Simulation summary

Calculations on Lu (P63/mmc) (at 6 GPa) with RPBE yield a cell volume per atom of 27.2 Å³/atom. Measurements on Lu (P63/mmc) at ambient pressure find a volume of 29.69 Å³/atom (diffraction).
With r²SCAN, we obtain for TiSiC2 (P3m1) a bulk elastic modulus of 192 GPa.